Formula; Symmetry; System; Method; Remark; Result; experiment
Co3IrSi8; C2/m; -; LDA; -; density of states N(E) averaged over approximately EF ± 0.4 eV 0.351 states/eV per atom; -
Li3LaBi2; P-3m1; -; PBEsol; doubtful: the gap is so narrow that the bands may be crossed or inverted; calculated energy band gap 0.07 eV; -
Sr2MnCoO6; P4/mmm; -; PBEsol; -; "density of states N(E) averaged over approximately EF ± 0.2 eV 0.624 states/eV per atom; spin polarisation near the Fermi level 2.15 %; maximum atom-resolved spin moment 2.431 μ_B"; -
AuCo2Sn; P-6m2; -; SevenNet-l3i5 (machine-learned potential); -; wavenumber of the lowest-lying optical phonon at the Brillouin zone centre (negative if imaginary) 89.83 cm⁻¹; -
Al2O3; R-3; -; PET-MAD-S 1.6 (machine-learned potential); -; average volume per atom 8.9 A^3/atom; Al2O3 (R-3c): volume 8.47 Å³/atom (diffraction)
Mg3Hg2ZnTe6; P3m1; -; PET-MAD-S 1.6 (machine-learned potential); -; wavenumber of the lowest-lying optical phonon at the Brillouin zone centre (negative if imaginary) 13.77 cm⁻¹; -
Hg3Zn3S5Se; P3m1; (0001)-plane biaxial strain: +2%; PBEsol; -; calculated energy band gap 0.00 eV; -
MgNiO2; R-3m; -; HSE06; -; maximum atom-resolved spin moment 1.693 μ_B; -
Ge2Fe2O5; P-3m1; -; vdW-DF; -; "density of states N(E) averaged over approximately EF ± 0.2 eV 0.524 states/eV per atom; spin polarisation near the Fermi level -45.78 %; maximum atom-resolved spin moment 3.763 μ_B"; -
ordered LiAgSe0.5Te0.5; P4mm; -; PBEsol; -; bulk modulus B0 43 GPa; -
CsRbPtCl6; F-43m; at 2 GPa; PBE; -; effective mass of electrons 0.72 m0; -
SiGe2P4; P2_1/m; -; PET-MAD-S 1.6 (machine-learned potential); -; wavenumber of the lowest-lying optical phonon at the Brillouin zone centre (negative if imaginary) -118.6 cm⁻¹; -
ordered Mg0.25Cd0.75O; Cm; -; PBE; -; average volume per atom 15.8 A^3/atom; -
ordered GeS0.5Se1.5; -; two-dimensional (2D) nanosheet; PBEsol; -; density of states N(E) averaged over approximately EF ± 0.2 eV 0.258 states/eV per atom; -
TiSiO4; F-43m; external pressure of 6 GPa; PBEsol; without LO-TO splitting; highest phonon wavenumber at q = 0 (without LO–TO splitting) 1146 cm⁻¹; -
Cr2SbBr2I; Pmm2; -; rev-vdW-DF2; -; E_form -0.39 eV per atom; -
FeNi2Ge; P4/mmm; -; PBEsol; not the ground state; average volume per atom 11.2 A^3/atom; -
Sr2CaTi2O7; I4mm; -; r2SCAN; -; calculated Eg^dir 2.611 eV; -
InAlS3; Cm; -; HSEsol; -; calculated energy band gap 1.82 eV; -
GeAs2S2Te2; Imm2; -; r2SCAN; doubtful: so small a gap may close between the k-points; calculated energy band gap 0.04 eV; -
Pb3Si5; Amm2; -; PW91; doubtful: it includes the strain energy of another functional's geometry; E_form 0.38 eV per atom; -
ordered In0.75Ga0.125Al0.125N; P3m1; -4.5% uniaxial deformation along [0001], cell otherwise fixed; PET-OMat-S (machine-learned potential); -; "strain-induced change in total energy 22.84 meV/atom; uniaxial stress σ (positive in tension) -11.12 GPa"; -
Al2PAs; P-4m2; +3% shear strain between [001] and [110]; PBE; -; εs 11.0; -
AlTaO4; C2/m; under biaxial strain of +1.5% in the (001) plane, other dimensions fixed; PBE; -; "strain-induced change in total energy 6.658 meV/atom; average of the two in-plane principal stresses (tension taken as positive) 6.073 GPa"; -